PBE+D3(BJ) predicts that GeSSe (P3m1) has a volume of 20.7 Å³/atom. r2SCAN+D3(BJ) predicts that yttrium tantalate (YTaO4) (P-4m2) has a volume of 11.3 Å³/atom. In experiments on YTaO4 (P2/c), the volume is 12.21 Å³/atom (diffraction). GGA-PBEsol predicts that Zr3Pb2CaO9 (P4mm) ((001) biaxial strain, ε = -0.5%) has a volume of 14.2 Å³/atom. PET-OMat-S (machine-learned potential) predicts that Mn3Cu3ZnAl5 (P4mm) has a volume of 13.2 Å³/atom. MACE-MPA-0 (machine-learned potential) gives Al4WTi (Amm2) a volume of 15.3 Å³/atom. GFN1-xTB (tight binding) gives elemental silver (Ag) (Im-3m) a volume of 19.0 Å³/atom. In experiments on Ag (Fm-3m), the volume is 17.06 Å³/atom (diffraction). GGA-PBE predicts that δ-hafnium mononitride has a volume of 11.7 Å³/atom. Experimentally, it has a volume of 11.53 Å³/atom (diffraction). LDA gives h-boron nitride ((0001) biaxial strain, ε = +1%) a volume of 8.9 Å³/atom. Experiment gives unstrained BN (P63/mmc) a volume of 9.04 Å³/atom (diffraction). GGA-PBEsol predicts that Ni6PtFe (P4/mmm) has a volume of 11.1 Å³/atom. PBE+D3(BJ) predicts that HfSSe (P3m1) (+3% uniaxial strain along [0001]) has a volume of 23.5 Å³/atom. GGA-PBE predicts that Pb6S5Se (C2/m) has a volume of 27.4 Å³/atom. MACE-MPA-0 (machine-learned potential) gives calcium selenate (CaSeO4) (P6222) a volume of 17.2 Å³/atom.